DFT results

Calculations on Sc2LiNaS4 (#156) (m/n superlattice, m = 2, n = 2) with DFT-PBEsol yield an electron band mass of 0.76 m_e.

Calculations on MgCdHg2Se4 (Pmm2) with DFT-r2SCAN yield a reciprocal of the direction-averaged inverse hole effective mass of 0.169 m_e.

With MS-PBEl, we obtain for SrBaSb4 (#2) (m/n superlattice, m = 2, n = 2) (remark: doubtful: it includes the strain energy of another functional's geometry) an enthalpy of formation of -0.7 eV/atom.

Calculations on Pd4TeS (P-3m1) (2 + 2 superlattice) with PET-MAD-S 1.6 (machine-learned potential) yield a Voigt–Reuss–Hill shear modulus of 17.32 GPa, an aggregate Young's modulus Y (VRH) of 49.74 GPa, a Poisson's ratio from the Hill-averaged bulk and shear moduli of 0.436, a vL (polycrystal) of 4.088 km/s, a speed of sound (shear waves, polycrystal) of 1.381 km/s and a Debye temperature (elastic) of 179.0 K.

Calculations on AuNi4Sc (#216) with WC yield a density of states N(E) averaged over approximately EF ± 0.4 eV of 1.175 states/eV per atom.

Calculations on Sn4Ga2ZrHf (#67) (m/n superlattice, m = 2, n = 2) with OFR2 (remark: doubtful: it includes the strain energy of another functional's geometry) yield an enthalpy of formation of -0.2 eV/atom.

Calculations on Al4Au3SrBaAs (#115) (m/n superlattice, m = 2, n = 2) with DFT-HSE06 yield a density of states N(E) averaged over approximately EF ± 0.4 eV of 0.403 states/eV per atom.

With DFT (LDA), we obtain for Ba4Sb2Sn2AsP (P-1) (2 + 2 superlattice) a computed bandgap energy of 0.0 eV.

Calculations on CuZr2As2 (#194) with DFT-HSE06 yield an enthalpy of formation of -0.9 eV/atom.

With DFT-r2SCAN, we obtain for CsCdBr3 (P63/mmc) an enthalpy of formation of -1.6 eV/atom. As measured, CsCdBr3 (P63/mmc) has a formation enthalpy of -743 kJ/mol (powder, 298.1 K, solution calorimetry).

Calculations on ZnSrPF (#129) with DFT-PBEsol yield an enthalpy of formation of -1.9 eV/atom.

With HSE03, we obtain for PbTi3 (#223) (remark: doubtful: the cells may be in different spin or electronic states, so their differences needn't come from the stated change) a density of states N(E) averaged over approximately EF ± 0.4 eV of 0.495 states/eV per atom.

Calculations on Al3CuTi2 (#187) with revTPSS (remark: doubtful: it includes the strain energy of another functional's geometry) yield an enthalpy of formation of -0.3 eV/atom.

Calculations on Ir2CaSr (#26) with PET-OMAD-S (machine-learned potential) yield a Debye temperature (elastic) of 195.6 K.

With DFT-r2SCAN, we obtain for Y10BC (#11) (m/n superlattice, m = 2, n = 2) an enthalpy of formation of -0.1 eV/atom.

With rev-vdW-DF2, we obtain for TiZrSe4 (#10) an enthalpy of formation of -1.2 eV/atom.

Calculations on SnCr3 (#223) with SevenNet-0 (machine-learned potential) yield a bulk elastic modulus of 224 GPa.

With DFT-HSE06, we obtain for Pb3In3Ir4 (#13) (m/n superlattice, m = 2, n = 2) a computed bandgap energy of 0.0 eV.

Calculations on Hf2GaC (R-3m) with vdW-DF-C09 (remark: doubtful: it includes the strain energy of another functional's geometry) yield an enthalpy of formation of -0.8 eV/atom.

Calculations on Fe3Mn (#123) with DFT (LDA) (remark: doubtful: it includes the strain energy of another functional's geometry) yield an enthalpy of formation of 0.1 eV/atom.

Calculations on Y6AsPTe4 (#10) (m/n superlattice, m = 1, n = 1) with MS-PBEl yield a density of states N(E) averaged over approximately EF ± 0.4 eV of 0.473 states/eV per atom.

With DFT-PBEsol, we obtain for Al2Np (#191) a density of states N(E) averaged over approximately EF ± 0.4 eV of 1.557 states/eV per atom, a spin polarization around the Fermi energy of 39.97 %, a Voigt–Reuss–Hill shear modulus of 58.53 GPa, an aggregate Young's modulus Y (VRH) of 143.4 GPa, an elastic modulus C11 of 148.2 GPa and an elastic modulus C12 of 69.30 GPa.

With DFT-PBEsol, we obtain for GaAlFe2Mn4 (#47) (m/n superlattice, m = 2, n = 2) a magnetic moment per atom of 1.4 Bohr magnetons per atom.

Calculations on TaRuCoAl (F-43m) with SOGGA yield a density of states N(E) averaged over approximately EF ± 0.4 eV of 0.585 states/eV per atom, a spin polarization around the Fermi energy of 37.84 % and a largest atomic spin magnetic moment of 0.806 μB.